First-principles data

ordered In0.25Sc0.75N [Pmm2], +2% (001) biaxial strain by r2SCAN -> lattice constant a 3.801 Å, lattice constant b 4.643 Å, lattice constant c 6.318 Å, density 4.552 g/cm³, mean distance to the nearest neighbour 2.132 Å, shortest distance from Sc to its first shell of neighbours 2.089 Å
NiPdPt2Si4 [Pm], +1.5% (001) biaxial strain by PBEsol -> lattice constant a 5.531 Å, lattice constant b 3.563 Å, lattice constant c 5.813 Å, density 9.676 g/cm³, mean distance to the nearest neighbour 2.378 Å, shortest distance from Pd to its first shell of neighbours 2.418 Å
Ga2InN7Sc2Y2 [Imm2], -1% (010) biaxial strain by r2SCAN -> lattice constant a 3.176 Å, lattice constant b 4.730 Å, lattice constant c 22.10 Å, density 6.202 g/cm³, mean distance to the nearest neighbour 2.185 Å, shortest distance from In to its first shell of neighbours 2.232 Å
CoLiLu4 [F-43m] by PBE -> lattice constant a 13.18 Å
Re2Se7TeW2 [Pm] by PBE+D3(BJ) -> lattice constant a 5.815 Å, lattice constant b 3.239 Å, lattice constant c 12.97 Å, density 9.654 g/cm³, mean distance to the nearest neighbour 2.536 Å, β of the conventional cell 90.27 °
HfRhGe [P-62m], -2% biaxial strain in the (0001) plane by r2SCAN -> lattice constant a 6.438 Å, lattice constant c 4.000 Å, density 12.29 g/cm³, mean distance to the nearest neighbour 2.579 Å, shortest distance from Hf to its first shell of neighbours 2.767 Å, longest distance from Hf to its first shell of neighbours 3.313 Å [lab value: unstrained HfRhGe (P-62m): a = 6.591, c = 3.882 Å (X-ray powder diffraction)]
Co8MoNbTa2 [P3m1], +2.4% (0001) biaxial strain by PBE -> lattice constant a 4.862 Å, lattice constant c 7.565 Å, density 10.96 g/cm³, mean distance to the nearest neighbour 2.486 Å, shortest distance from Nb to its first shell of neighbours 2.745 Å, longest distance from Nb to its first shell of neighbours 3.000 Å
Ga4Al2SbPAs4 [C2], -2% biaxial strain in the (001) plane by PBEsol -> lattice constant a 5.598 Å, lattice constant b 16.73 Å, lattice constant c 5.820 Å, density 4.783 g/cm³, mean distance to the nearest neighbour 2.427 Å, shortest distance from Ga to its first shell of neighbours 2.382 Å
Fe3La2Ru3Si4 [P2/m], [010] axis strained uniaxially by -1.5% by PBEsol -> lattice constant a 5.322 Å, lattice constant b 7.103 Å, lattice constant c 5.461 Å, density 7.790 g/cm³, mean distance to the nearest neighbour 2.472 Å, shortest distance from La to its first shell of neighbours 3.147 Å
InGaN2 [P63mc], at 2 GPa by PBEsol -> lattice constant a 3.281 Å, lattice constant c 10.66 Å, density 7.107 g/cm³, mean distance to the nearest neighbour 1.972 Å
MgNi3B2 [P6422] by PBE -> lattice constant a 4.877 Å, lattice constant c 8.739 Å [lab value: a = 4.88, c = 8.788 Å (powder X-ray diffraction)]
Al2CGeMg [P3m1] by r2SCAN -> lattice constant a 3.748 Å, lattice constant c 6.296 Å, density 3.531 g/cm³, mean distance to the nearest neighbour 2.276 Å, shortest distance from C to its first shell of neighbours 2.062 Å, longest distance from C to its first shell of neighbours 2.189 Å
Au5Sb [R32], -0.8% biaxial strain in the (0001) plane by PBEsol -> lattice constant a 5.143 Å, density 16.97 g/cm³, mean distance to the nearest neighbour 2.896 Å, shortest distance from Sb to its first shell of neighbours 2.934 Å, longest distance from Sb to its first shell of neighbours 2.970 Å
CrCuIN [R3m], at p = 4 GPa by rev-vdW-DF2 (remark: not the ground state) -> lattice constant a 3.388 Å, lattice constant c 19.80 Å, density 6.490 g/cm³, mean distance to the nearest neighbour 2.106 Å, shortest distance from Cu to its first shell of neighbours 1.894 Å, longest distance from Cu to its first shell of neighbours 1.894 Å
B5PSm [P4mm], [001] axis strained uniaxially by +2.4% by PBE -> lattice constant a 4.222 Å, lattice constant c 4.644 Å, density 4.722 g/cm³, mean distance to the nearest neighbour 1.868 Å, shortest distance from P to its first shell of neighbours 1.880 Å, longest distance from P to its first shell of neighbours 2.046 Å
CsNbF6 [R-3], -1% uniaxial strain along [0001] by PBEsol -> lattice constant a 7.991 Å, lattice constant c 8.052 Å, density 3.802 g/cm³, mean distance to the nearest neighbour 2.057 Å, shortest distance from Nb to its first shell of neighbours 1.905 Å, longest distance from Nb to its first shell of neighbours 1.905 Å [lab value: unstrained CsNbF6 (R-3): a = 7.866, c = 8.162 Å (diffraction structure determination)]